Compound  Space group  Case  Functional  Remark  Result  experiment
Hf3Ge2  P4/mbm  -  r2SCAN+SOC  -  computed band gap 0.00 eV  band gap 0 eV (metallic, no gap)
Co4PtNiAl2  C2/m  neutral Co vacancy (next to 4 Al, 4 Co, 3 Ni and 1 Pt), 32-atom cell  DFT-LDA  -  density of states within about 0.4 eV of the Fermi level 1.208 states/eV per atom; spin polarisation near the Fermi level -41.90 %; net spin moment of the cell 18.94 μB; largest spin moment on one atom 1.266 μB  -
trigonal Ba3OS2  P-3m1, trigonal  neutral V_Ba defect (next to 6 S), supercell of 24 atoms  DFT (PBEsol)  -  net spin moment of the cell 1.99 μB; largest spin moment on one atom 0.219 μB  -
YNbO4  P2/c  -  HSE06 hybrid DFT  -  energy of formation -3.31 eV/atom  -
cubic AuSnSb  F-43m, cubic  neutral Au_i defect, supercell of 24 atoms  HSE06 hybrid DFT  -  density of states within about 0.4 eV of the Fermi level 0.310 states/eV per atom  -
orthorhombic LiEuO2  Pnma, orthorhombic  (1 0 0) slab, thickness t = 16.9 Å  DFT (PBEsol)  -  work function 4.31 eV  -
trigonal Al5BN3As3  P3m1, trigonal  neutral V_Al defect (site 5 of 5), supercell of 48 atoms  r2SCAN meta-GGA  -  largest shift of a host atom 0.335 Å  -
monoclinic Ge2SbTe4  C2/m, monoclinic  -  PET-OMat-S (machine-learned potential)  -  volume 31.6 Å³/atom  -
trigonal NaAgMnTe2  P3m1, trigonal  S_Te defect (next to 1 Ag and 3 Mn), 1/12 substitution  r2SCAN meta-GGA  not the ground state  net spin moment of the cell 30 μB; largest spin moment on one atom 4.535 μB  -
BaIn3Bi  I4mm  (100) surface, 9.8 Å film  DFT-LDA  doubtful: the cells may differ in a second way, such as a distortion that only some of them made, so their differences needn't come from the stated change  work function 3.89 eV  -
SrCa2Ga2  I4/mmm  (100) surface, 12.1 Å film  HSE06 hybrid DFT  -  computed band gap 0.00 eV  -
Heusler MnCo2Si  Fm-3m  Au substituting for Si, 1 in 8  DFT (PBEsol)  -  density of states within about 0.4 eV of the Fermi level 0.459 states/eV per atom; spin polarisation near the Fermi level 50.70 %; net spin moment of the cell 37.03 μB; largest spin moment on one atom 2.948 μB  -
tetragonal KCdAs  P4/nmm, tetragonal  (1 0 0) slab, thickness t = 4.5 Å  HSE06 hybrid DFT  -  ionization energy 2.59 eV  -
Pd7Al3  C2/m  -  MACE-MPA-0 (machine-learned potential)  -  bulk modulus 152 GPa  -
monoclinic InGa2TeSe2  Cm, monoclinic  -  PBEsol+D3(BJ)  -  computed smallest direct gap 0.429 eV  -
orthorhombic SrCaSn2O6  Pmn2_1, orthorhombic  F_O defect (site 4 of 4), 1/24 substitution  r2SCAN meta-GGA  -  substitution energy 0.21 eV  -
YbRu2Si2  -  thin (100)-oriented layer, t ≈ 8 Å, outermost Ru atoms replaced with Au  HSE06 hybrid DFT  -  work function 4.22 eV  -
Bi4Se4ICl3  Pm  -  r2SCAN meta-GGA  -  volume 31.7 Å³/atom  -
orthorhombic VPd2  Immm, orthorhombic  -  MEAM (force field)  -  volume 14.4 Å³/atom  volume 14.18 Å³/atom (diffraction)
Ir2RhGa4  I4/mmm  Ag substituting for Rh, 1 in 4  r2SCAN meta-GGA  -  lattice constant a 6.090 Å; lattice constant c 5.824 Å; mean distance from the doped site to its 8 nearest neighbours 2.731 Å; change in volume per atom 1.661 %  -
tetragonal NbMo  P4/nmm, tetragonal  (1 0 0) slab, thickness t = 6.8 Å  vdW-DF3-opt2  doubtful: it includes the strain energy of another functional's geometry  surface energy 2.94 J/m2  -
Ba2Zn2Al  C2/m  Ag substituting for Zn (9-fold site), 1 in 12  vdW-DF-cx  -  density of states within about 0.4 eV of the Fermi level 0.750 states/eV per atom  -
tetragonal MgZr9In2  P4/mmm, tetragonal  neutral N_i defect, supercell size: 24 atoms, reference: pure elements  AM05  doubtful: it includes the strain energy of another functional's geometry  defect formation energy -3.39 eV  -
triclinic ZrTiSi4  P-1, triclinic  (0 1 0) slab, thickness t = 15.1 Å  HSEsol  -  density of states within about 0.2 eV of the Fermi level 0.246 states/eV per atom  -